First-principles data

With HSE06@PBE, we obtain for MgZnSSe (Pmm2) a calculated minimum direct band gap of 2.932 eV. With optB88-vdW, we obtain for K2BiCPO7 (P2_1/m) (+1.5% axial strain in the [100] direction) a calculated minimum direct band gap of 4.000 eV. With HSE06@PBE, we obtain for Ge3SSeTe (P3m1) (-2.25% (11-20) biaxial strain) a calculated minimum direct band gap of 0.760 eV. With HSE06@PBE, we obtain for a two-dimensional (2D) nanosheet of MgP2SnS6 a calculated minimum direct band gap of 3.159 eV. As measured, In0.25Ga0.75N (alloy, wurtzite, P63mc) has a band gap of 2.71 eV (film, spectroscopic ellipsometry). With DFT (r2SCAN), we obtain for InGa3N4 (P-6m2) a calculated minimum direct band gap of 1.112 eV. Measurements on Lu2CdS4 (Fd-3m) find a band gap of 2.5 eV (powder, 300 K, optical). With hybrid DFT (HSE06), we obtain for Lu2CdS4 thiospinel a calculated minimum direct band gap of 2.216 eV. Experimentally, unstrained HfO2 (monoclinic, P21/c) has a smallest direct gap of 5.61 eV (powder, 300 K, diffuse reflectance). Calculations on HfO2 (hafnium dioxide) (P4_2/nmc) (-1% (001) biaxial strain) with DFT-PBEsol yield a calculated minimum direct band gap of 4.671 eV. With DFT (LDA), we obtain for SiGe7 (P-43m) (+0.8% (111) biaxial strain) a calculated minimum direct band gap of 0.511 eV. Experiment gives unstrained CdS (wurtzite, P63mc) a band gap of 2.5 eV. Calculations on CdS (cadmium(II) sulfide) (P6_3mc) (lattice fixed to that of CdSe) with DFT (LDA) yield a calculated minimum direct band gap of 0.641 eV. Calculations on SrPbZrTiO6 (P4mm) (-3% axial strain in the [001] direction) with hybrid DFT (HSE06) yield a calculated minimum direct band gap of 3.732 eV. Experimentally, MgZnO2 (alloy, P63mc) has a band gap of 4.5 eV (film). Calculations on MgZnO2 (Pmc21) (+3% uniaxial strain along [100]) with r2SCAN+D3(BJ)-ATM yield a calculated minimum direct band gap of 2.634 eV. With hybrid DFT (HSE06), we obtain for Al4Se3S (P3m1) a calculated minimum direct band gap of 3.133 eV.